In3Al3SbP2As3 (P31m); DFT-PBE; cell volume per atom 26.3 Å³ per atom
Ge6Si (C2/m, No. 12); MACE-MPA-0 (machine-learned potential); cell volume per atom 22.8 Å³ per atom
Cu3Au-type Ni3Pt; SevenNet-0 (machine-learned potential); cell volume per atom 12.1 Å³ per atom
ordered Zn0.75Cd0.25Se (P-43m, No. 215); Stillinger-Weber (force field); cell volume per atom 23.9 Å³ per atom
Al5PAs3Sb (Imm2, No. 44); DFT-PBE; cell volume per atom 24.2 Å³ per atom
Hg2GeSe4 (C2, No. 5); PET-OMat-S (machine-learned potential); cell volume per atom 28.3 Å³ per atom [expt.: Hg2GeSe4 (I-4): volume 25.93 Å³/atom (diffraction)]
Mg2ZnO3 (C2/m, No. 12); SevenNet-l3i5 (machine-learned potential); cell volume per atom 9.8 Å³ per atom
ordered Al0.75Ga0.25N (P-43m, No. 215); DFT-r2SCAN; cell volume per atom 10.7 Å³ per atom
WSTe (P-3m1, No. 164); PBE+D3(BJ); cell volume per atom 20.7 Å³ per atom
HfSiTe4 (Cmc21); rev-vdW-DF2; cell volume per atom 29.3 Å³ per atom
Ta2AsPO10 (C2, No. 5); PET-OMat-S (machine-learned potential); cell volume per atom 14.0 Å³ per atom
corundum-type In2O3 (R-3c, No. 167); SevenNet-0+D3(BJ) (machine-learned potential); cell volume per atom 13.1 Å³ per atom [expt.: volume 12.61 Å³/atom (diffraction)]
ordered SnS1.5Te0.5 (R-3m, No. 166); DFT-PBEsol; cell volume per atom 25.5 Å³ per atom
LiAlF4 (P-43m, No. 215); vdW-DF-cx; cell volume per atom 12.3 Å³ per atom
B3SbAs2 (Imm2); DFT-r2SCAN; cell volume per atom 15.1 Å³ per atom
SrCu2Sb2 (P4/nmm); MACE-MPA-0 (machine-learned potential); cell volume per atom 23.0 Å³ per atom
BaScO2F (P4/mmm); DFT-PBEsol; cell volume per atom 14.4 Å³ per atom
Li2AlBS4 (I-4, No. 82); DFT-PBEsol; cell volume per atom 17.1 Å³ per atom
Heusler MnCo2Sb (Fm-3m, No. 225); DFT-PBEsol; cell volume per atom 13.0 Å³ per atom
In4Al2B2SbAs7 (Amm2, No. 38); DFT (LDA); cell volume per atom 22.6 Å³ per atom
CdZn4Se5 (I-4m2); DFT-PBE; cell volume per atom 24.8 Å³ per atom
In6AlGaN8 (Cm); DFT-PBEsol; cell volume per atom 14.2 Å³ per atom
L12 FePt3 (Pm-3m); PET-OMat-S (machine-learned potential); cell volume per atom 14.9 Å³ per atom [expt.: volume 14.42 Å³/atom (diffraction)]
CdHgSSe (R3m); DFT-PBE; cell volume per atom 28.7 Å³ per atom
Sb2Te3 (Pnma); PBE+D3(BJ); cell volume per atom 31.4 Å³ per atom [expt.: Sb2Te3 (R-3m): volume 31.24 Å³/atom (diffraction)]
ordered PtGe0.5Si0.5 (Pmn21, No. 31); MACE-MPA-0 (machine-learned potential); cell volume per atom 16.0 Å³ per atom
AgCu3O2 (R-3m, No. 166); DFT-PBE; cell volume per atom 14.7 Å³ per atom
CsCd4As3 (C2/m, No. 12); PET-OMAD-S (machine-learned potential); cell volume per atom 27.4 Å³ per atom [expt.: CsCd4As3 (P4/mmm): volume 27.29 Å³/atom (200 K, diffraction)]
FeCoNi (I4mm, No. 107); DFT-PBEsol; cell volume per atom 10.7 Å³ per atom
α-PbO2-type GeO2 (Pbcn); DFT-r2SCAN; cell volume per atom 9.2 Å³ per atom [expt.: GeO2 (P42/mnm): volume 9.23 Å³/atom (diffraction)]
MgAg (R-3m, No. 166); DFT-PBE; cell volume per atom 18.5 Å³ per atom [expt.: MgAg (Pm-3m): volume 18.00 Å³/atom (diffraction)]
Ga2NAs (P-4m2); SevenNet-0 (machine-learned potential); cell volume per atom 17.4 Å³ per atom